{"formula": "Cs3NiO2", "sg": "P4_2/mnm, No. 136", "xc": "r2SCAN", "magnetic moment per atom [Bohr magnetons per atom]": 0.17}
{"formula": "WGa12", "sg": "Im-3, No. 204", "case": "at the lattice parameters of WAl12", "xc": "r2SCAN", "N(E) within ~0.4 eV of EF [states/eV per atom]": 0.286}
{"formula": "In6S7 (hexaindium heptasulfide)", "sg": "P2_1/m, No. 11", "xc": "PET-MAD-S 1.6 (machine-learned potential)", "volume [Å^3/atom]": 23.3, "observed": "volume = 22.86 Å³/atom (diffraction)"}
{"formula": "C6H6N2O4S", "sg": "Cc, No. 9", "xc": "HSE06+D3", "calculated E_gap [eV]": 3.93}